Calculated properties

Compound	Symmetry	experiment	Theory	Result
cesium scandium tin sulfide Cs3Sc3SnS8	R-3m, #166	-	r2SCAN+rVV10 shifted to the HSE06 gap	ordinary refractive index at 589 nm 2.50; n (E ∥ c, λ = 589 nm) 2.31
Mn5Sn(PO4)6	P1, #1	-	r2SCAN+U shifted to the HSE06 gap	n(589 nm) at 48° from c 1.93; RI at 589 nm (vibration direction 26° from b) 1.97; principal refractive index at 589 nm (57° from a) 2.02
Cs2NpBr8	C2/m	-	r2SCAN+rVV10 shifted to the HSE06 gap	refractive index n_b at 589 nm 1.71; n(589 nm) at 54° from c 1.74; principal refractive index at 589 nm (24° from a) 2.23
Bi2Te2Se	P21/m, #11	-	r2SCAN shifted to the HSE06 gap with spin–orbit coupling	refractive index (589 nm, nearly ⊥ bc plane) 3.28; refractive index n_b at 589 nm 4.07; n(589 nm) at 4° from c 4.69
strontium calcium tin hydride SrCa2SnH2	Cmcm, #63	-	r2SCAN shifted to the HSE06 gap	n_a(589 nm) 3.74; refractive index n_b at 589 nm 3.71; n (E ∥ c, λ = 589 nm) 3.82
sodium calcium scandium telluride NaCa2ScTe4	P2/m, #10	-	r2SCAN+rVV10 shifted to the HSE06 gap	n(589 nm) at 41° from c 2.96; refractive index n_b at 589 nm 3.04; principal refractive index at 589 nm (23° from a) 3.38
potassium thallium yttrium chloride KTl2YCl6	P21/c, #14	-	r2SCAN shifted to the HSE06 gap with spin–orbit coupling	refractive index n for 589 nm light polarised almost normal to the a–b plane 1.88; principal refractive index at 589 nm (10° from a) 1.89; refractive index n_b at 589 nm 1.90
hexagonal CsCuCl3	P6122, #178	refractive index = 1.75 (powder, at 589 nm, in the basal plane, grain immersion), refractive index = 1.885 (powder, at 589 nm, along c, grain immersion)	r2SCAN+rVV10 shifted to the HSE06 gap	ordinary refractive index at 589 nm 1.87; n (E ∥ c, λ = 589 nm) 1.91
potassium vanadium molybdenum fluoride KVMoF6	P312, #149	-	r2SCAN+U shifted to the HSE06 gap	ordinary refractive index at 589 nm 1.51; n (E ∥ c, λ = 589 nm) 1.47
barium aluminum sulfide Ba5Al2S8	Cmce, #64	-	r2SCAN+rVV10 shifted to the HSE06 gap	n_a(589 nm) 2.27; refractive index n_b at 589 nm 2.25; n (E ∥ c, λ = 589 nm) 2.27
francium potassium iodide FrK4I5	Immm, #71	-	r2SCAN shifted to the HSE06 gap with spin–orbit coupling	n_a(589 nm) 1.76; refractive index n_b at 589 nm 1.77; n (E ∥ c, λ = 589 nm) 1.77
NaGeH	P21/m, #11	-	r2SCAN shifted to the HSE06 gap	principal refractive index at 589 nm (8° from a) 2.63; refractive index n for 589 nm light polarised almost normal to the a–b plane 3.05; refractive index n_b at 589 nm 4.49